| Compound | Space group | Case | experimental value | Functional | Remark | Result |
|---|---|---|---|---|---|---|
| tetragonal Ru1 Si1 Sm1 | #129 | - | volume 19.50 Å³/atom (diffraction) | MACE-MPA-0 (machine-learned potential) | - | volume per atom 20.2 Å3/atom |
| cubic Ni3 P1 | #221 | - | - | MS2 | - | density of states within about 0.2 eV of the Fermi energy 1.017 states/eV per atom; mean carrier speed at the Fermi energy 2.188 10⁵ m/s |
| TaVW2 | Pmmm | - | - | rSCAN | - | density of states within about 0.2 eV of the Fermi energy 0.901 states/eV per atom; mean carrier speed at the Fermi energy 4.981 10⁵ m/s |
| HfO2 | P42/nmc | -1.2% biaxial strain in the (001) plane | unstrained HfO2 (P21/c): volume 11.53 Å³/atom (diffraction) | PET-MAD-S 1.6+D3(BJ) (machine-learned potential) | - | volume per atom 10.8 Å3/atom |
| tetragonal Cs1 La1 S6 Sn2 | #123 | - | - | PET-OMat-S (machine-learned potential) | - | single-crystal elastic constant C44 19.06 GPa; VRH Poisson's ratio 0.312; longitudinal sound velocity vl (polycrystalline) 4.338 km s⁻¹; S-wave velocity of the polycrystalline material 2.265 km s⁻¹; Debye temperature from elastic constants 255.0 K |
| trigonal C3 Si2 Ti1 | #156 | biaxial ε∥ = -0.75%, (0001) plane | - | DFT (LDA) | - | electron band mass 1.11 m0 |
| rock-salt SrTe | Fm-3m | - | - | DFT-PBE | without LO-TO splitting | maximum zone-center phonon frequency (no LO-TO splitting) 111 cm-1 |
| B20 MnSi | P213 | - | ordered moment 0.4 μB (B20, for Mn, approximate, low-temperature helical phase) | r2SCAN+rVV10 | - | density of states within about 0.2 eV of the Fermi energy 0.311 states/eV per atom; spin polarisation of the electronic states near the Fermi level -31.24 %; max. atomic spin moment ms 2.218 Bohr magnetons |
| PdPtTe2 | P-3m1 | +2.4% uniaxial strain along [1-100] | - | DFT-PBEsol | - | average lateral strain -0.971 % |
| C1 Ge2 O2 | - | 2D sheet, -1.5% equibiaxial in-plane strain | - | DFT-PBEsol | - | mean nearest-neighbour distance 1.827 Å; z_max − z_min of the atomic positions 4.240 Å; minimum distance from C to its nearest neighbors 1.919 Å; longest C bond length in the first coordination shell 1.919 Å |
| tetragonal Nb3 O9 Pb2 Sn1 | #123 | - | - | DFT-PBEsol | - | calculated E_gap 0.00 eV |
| tetragonal Ba2 O6 Sn1 Ti1 | #99 | - | - | SevenNet-0 (machine-learned potential) | - | volume per atom 14.1 Å3/atom |
| Sc2GaN3 | P-3m1 | - | - | DFT-PBEsol | - | calculated E_gap 0.72 eV |
| trigonal ordered GaTe0.5Se0.5 | #156 | biaxial ε∥ = -0.8%, (0001) plane | GaTe0.5Se0.5 (alloy, monoclinic, C2/m): band gap 1.8 eV (nanostructure, photoluminescence) | HSE06@PBE | - | calculated E_gap 1.10 eV |
| trigonal ordered GaTe0.25Se0.75 | #156 | uniaxial [0001] strain of +0.5% | - | r2SCAN+D3(BJ) | - | directional harmonic mean hole mass ⟨1/mh*⟩⁻¹ 0.227 m0 |
| cubic K1 Nb1 O3 | #221 | - | - | LAK | - | calculated direct band gap 2.735 eV |
| rhombohedral Ge9 Si5 | #160 | - | - | GFN1-xTB (tight binding) | - | bulk modulus B 74 GPa |
| trigonal ordered Ga0.5Al0.5N | #156 | uniaxial [11-20] strain of -1.5% | - | HSE06@PBE | - | calculated E_gap 4.36 eV |
| monoclinic Au1 H4 Li3 O4 | #8 | - | - | SevenNet-l3i5 (machine-learned potential) | - | volume per atom 9.5 Å3/atom |
| Cr3ReSi4 | R3 | - | - | LAK | doubtful: it includes the strain energy of another functional's geometry | formation energy -0.08 eV/atom |
| omega-phase Ti | - | at 4 gigapascals | - | DFT-PBE | - | volume change -3.252 % |
| monoclinic Mo2 Se8 Sn1 Ti1 | #12 | - | - | DFT-PBEsol | - | formation energy -0.56 eV/atom |
| beta-Sn3N4 | - | - | Sn3N4 (γ, spinel, Fd-3m): density 7.42 g/cm³ | DFT-PBEsol | - | crystal density 5.904 g cm⁻³; mean nearest-neighbour distance 2.029 Å; length of lattice vector a 8.829 Å; lattice parameter c 3.434 Å; smallest separation between any tin atom and another atom 2.024 Å |
| Se | C2/m | - | Se (phase not stated): density 4.79 g/cm³ (one of several solid forms) | DFT-PBEsol | - | crystal density 5.992 g cm⁻³; mean nearest-neighbour distance 2.663 Å; length of lattice vector a 6.725 Å; b lattice parameter 3.801 Å; lattice parameter c 5.138 Å; β angle of the conventional unit cell 91.16 degrees |
| rhombohedral Ge2 N4 Sn1 | #160 | - | - | DFT-PBE | - | formation energy 0.19 eV/atom |
| Hf3Zr2S10 | C2/m | +2% uniaxial strain along [010], other dimensions held | - | PET-OMat-S+D3(BJ) (machine-learned potential) | - | total energy per atom referenced to zero strain 3.523 meV atom⁻¹; uniaxial stress (+ tensile, − compressive) 2.612 GPa |
| Ta4Ni2B | Fd-3m | - | - | DFT-PBE | - | magnetization M 0.00 μB/atom |
| hexagonal ordered Si0.5Ge0.5O2 | #186 | - | - | DFT-PBE | doubtful: it includes the strain energy of another functional's geometry | formation energy -2.09 eV/atom |
| monoclinic O2 Si1 | #5 | biaxial ε∥ = -1.5%, (001) plane | unstrained O2 Si1 (P3221): volume 12.58 Å³/atom (298 K, diffraction) | PET-OMat-S+D3(BJ) (machine-learned potential) | - | volume per atom 16.8 Å3/atom |
| rock-salt MgTe | - | starting from the halite prototype | MgTe (F-43m): band gap 3.5 eV (quoted in the Experimental column of Table 1) | GW (G0W0@LDA) | - | calculated E_gap 1.15 eV |
| orthorhombic Al2 As3 Ga1 | #44 | at 4.5 gigapascals | - | GLLB-SC | doubtful | electron band mass 0.32 m0 |
| 4H-Au | P63/mmc | started as P63/mmc | Au (fc cubic, Fm-3m): density 19.3 g/cm³ (293 K) | DFT-PBEsol | - | crystal density 19.28 g cm⁻³; mean nearest-neighbour distance 2.865 Å; length of lattice vector a 2.865 Å; lattice parameter c 9.547 Å; smallest separation between any gold atom and another atom 2.865 Å |